Simulation summary

Calculations on CdAl2S4 in #121 with r2SCAN+rVV10 yield a volume per atom of 22.0 A^3/atom. Measurements on CdAl2S4 (I-4) find a volume of 22.82 Å³/atom (diffraction).
With r²SCAN, we obtain for Lu3Au3Sb4 in #186 a calculated Eg of 0.00 eV.
With PBEsol, we obtain for Ca2NiSi3 in #59 a volume per atom of 18.5 A^3/atom.
Calculations on Ba6Mo5AsO24 in P-1 with HSE06 yield a calculated Eg of 5.47 eV.
With r²SCAN, we obtain for Ni2GeSi3 in P4/nmm a formation enthalpy of -0.28 eV atom⁻¹.
Calculations on LiIrPt3Zn3 in R-3m with r²SCAN yield a total magnetic moment per atom of 0.00 μ_B/atom.
With r2SCANh, we obtain for KNbO2 in P63/mmc a total magnetic moment per atom of 0.00 μ_B/atom.
With r²SCAN, we obtain for a (331)-oriented pyrochlore Lu2Sn2O7 surface (remark: may be polar) a surface energy of 1.52 J/m².
With r2SCAN+rVV10, we obtain for ordered In0.875Al0.125As in #111 a rigidity modulus of 30 GPa and an elastic modulus (E) of 78 GPa.
With r²SCAN, we obtain for BaAlSi in #187 a density of 3.82 g/cc, an E_hull (compound itself excluded from the hull) of -30 meV per atom, a cohesive energy per atom of 3.90 eV atom⁻¹ and a density of states at the Fermi energy of 0.46 per eV per atom.
With HSE06, we obtain for AlTiO3 in #155 a calculated smallest valence-to-conduction band separation at the same k-point of 1.23 eV.
Calculations on RbVF6 in #148 with r²SCAN yield a formation enthalpy of -3.12 eV atom⁻¹.
Calculations on the (111) surface of Th2PaP4 in I-42d with r²SCAN yield a surface energy of 1.31 J/m².
With r²SCAN, we obtain for Li4ZrO4 in #63 a total magnetic moment per atom of 0.00 μ_B/atom.
Calculations on the (20-1) surface of Co2PtGe4As2 in P21/c with r²SCAN yield a surface energy of 1.17 J/m².
Calculations on LaO in #63 with r2SCAN+rVV10 yield a density of 7.57 g/cc, an E_hull (compound itself excluded from the hull) of 53 meV per atom, a cohesive energy per atom of 6.62 eV atom⁻¹ and a density of states at the Fermi energy of 0.45 per eV per atom.